First-principles data

Zr4PtZn (C2/m) by PET-OMAD-S (machine-learned potential) => volume 19.5 Å³ per atom
Ni4InSb (Cmcm) by DFT-r2SCAN => volume 14.1 Å³ per atom
ScGe<sub>2</sub> (No. 70) by DFT-HSE06 => volume 19.6 Å³ per atom
AuInSTe (Cm) by DFT-r2SCAN => volume 29.5 Å³ per atom
In<sub>3</sub>Al<sub>2</sub>P<sub>3</sub>Sb<sub>2</sub> (No. 44) by DFT-PBEsol => volume 26.6 Å³ per atom
BaGe<sub>2</sub> (No. 212) by DFT-PBEsol => volume 27.3 Å³ per atom; vs experiment: BaGe2 (I41/amd): volume = 27.93 Å³/atom (diffraction)
Cu<sub>8</sub>Sb (No. 139) by PET-MAD-S 1.6 (machine-learned potential) => volume 12.8 Å³ per atom
L12 CrPt<sub>3</sub> (No. 221) by DFT-PBEsol => volume 14.4 Å³ per atom; vs experiment: volume = 14.52 Å³/atom (diffraction)
YPdZn (No. 189) by PET-MAD-S 1.6 (machine-learned potential) => volume 19.5 Å³ per atom
TaW<sub>3</sub>Se<sub>8</sub> (No. 25) by r²SCAN+D3(BJ) => volume 20.9 Å³ per atom
Pb<sub>4</sub>Sn<sub>2</sub>Te<sub>5</sub>Se (No. 12) by DFT-PBEsol => volume 31.8 Å³ per atom
Ti<sub>7</sub>Cr<sub>6</sub> (No. 166) by DFT-r2SCAN => volume 14.2 Å³ per atom
Cs<sub>2</sub>CdF<sub>4</sub> (No. 139) by DFT-PBEsol => volume 20.8 Å³ per atom
In2CS (P-4m2) by DFT (LDA) => volume 20.2 Å³ per atom
MnFe<sub>2</sub>Ni<sub>3</sub> (No. 38) by DFT-PBEsol => volume 10.9 Å³ per atom
NaRhS2 (P-3m1) by DFT-HSE06 => volume 17.7 Å³ per atom
HgGeSb<sub>2</sub> (No. 122) by DFT-PBEsol => volume 31.0 Å³ per atom
TiAuZnGa (P-1) by DFT-r2SCAN => volume 15.6 Å³ per atom
FeSeS (No. 198) by DFT-r2SCAN => volume 14.5 Å³ per atom
KRb2TiCl6 (R-3) by PET-OMat-S (machine-learned potential) => volume 31.6 Å³ per atom
Y2RhPd (I4/mmm) by BEEF-vdW => volume 21.2 Å³ per atom
GdNi4As2 (P42/mnm) by DFT-r2SCAN => volume 14.0 Å³ per atom
Sn2Si5C (Pm) by DFT-r2SCAN => volume 20.5 Å³ per atom
TaN (No. 194) by DFT-PBEsol => volume 10.4 Å³ per atom; vs experiment: volume = 9.89 Å³/atom (diffraction)